Calculated properties

β-CuRbC2
functional: DFT-HSE06
computed band gap: 3.18 eV

Zn5CdS6 in R3
functional: DFT-HSE06
computed band gap: 3.14 eV

MgSnN2 (magnesium tin nitride) in Cm
functional: DFT-HSE06
computed band gap: 1.73 eV
expt.: MgSnN2 (alloy, Fm-3m): band gap 2.3 eV

PbInCu10 in Pmmm
functional: SOGGA
computed band gap: 0.00 eV

SiGeO4 in P21, periodic 2/2 multilayer
functional: DD-RSH-CAM
computed band gap: 9.42 eV

ZnY3Mg2 in P-3m1
functional: DFT-HSE06
computed band gap: 0.00 eV

MgPd3Cu2 in P-3m1
functional: LAK
computed band gap: 0.00 eV

Y2CS in R3m
functional: B3PW91
computed band gap: 1.51 eV

Mg2PN3 in Cmc21
functional: DFT-PBEsol
computed band gap: 3.62 eV
expt.: band gap 5.0 eV (powder, diffuse reflectance)

Sr4SeSTe2 in Pmm2
functional: r2SCAN0
computed band gap: 3.42 eV

Ru3Nb2Ge2 in R3m
functional: DFT-r2SCAN
computed band gap: 0.27 eV

Sr2SiGeO6 in P4/mmm, periodic 1/1 multilayer
functional: DFT-HSE06
computed band gap: 2.96 eV

Pb3Sn3Se2Te4 in Pm
functional: DFT-r2SCAN
computed band gap: 0.26 eV

In2Ni in I4/mcm
functional: DFT (LDA)
computed band gap: 0.00 eV

Ga2Pt4VZr in P-6m2, periodic 1/1 multilayer
functional: HSE03
computed band gap: 0.00 eV

Cd2TaN3 in Cmc21
functional: DFT-PBEsol
computed band gap: 1.18 eV

SrNaSb in F-43m
functional: M05
computed band gap: 3.38 eV

ZnMnSr2O2SeS in P3m1, periodic 2/2 multilayer
functional: N12-SX
computed band gap: 1.91 eV

Al3Ta4Si3 in P2/c, periodic 2/2 multilayer
functional: DFT (LDA)
computed band gap: 0.00 eV

PdHf in P4/nmm
functional: DFT-PBEsol
computed band gap: 0.00 eV

NbAsP in P2/m, periodic 1/1 multilayer
functional: TM
computed band gap: 0.00 eV

PbGe5 in P21/m
functional: DFT-HSE06
computed band gap: 0.00 eV

Al2Co2Ru2NbTa in P-4m2, periodic 1/1 multilayer
functional: DFT-r2SCAN
computed band gap: 0.00 eV

IrGe in P63/mmc
functional: DFT-PBEsol
computed band gap: 0.00 eV
expt.: IrGe (phase not stated): band gap 0 eV (a metal, no gap)

HfCrCN in Pmma, periodic 2/2 multilayer
functional: r2SCAN+rVV10
computed band gap: 0.00 eV

orthorhombic Ga2Se3 in Imm2
functional: B3PW91
computed band gap: 1.87 eV
expt.: Ga2Se3 (phase not stated): band gap 2.0 eV

AuCr3 in Pm-3n
functional: PBEsol+DMFT
computed band gap: 0.00 eV

ZrHf2N in Cmmm
functional: HISS
computed band gap: 0.00 eV

Sr2Pt6BC in P4mm, 1 + 1 superlattice
functional: vdW-DF3-opt1
computed band gap: 0.00 eV

SnZnHf4 in P4/mmm, periodic 1/1 multilayer
functional: DFT-HSE06
computed band gap: 0.00 eV

Pd4Ag2ZnHg in Pmma, 2 + 2 superlattice
functional: HSE12s
computed band gap: 0.00 eV

Ga3PtCo2 in P4/mmm
functional: DFT-PBEsol
computed band gap: 0.00 eV